EAM (force field) run on copper finished: volume = 11.8 Å³/atom [expt.: volume 11.58 Å³/atom (diffraction)]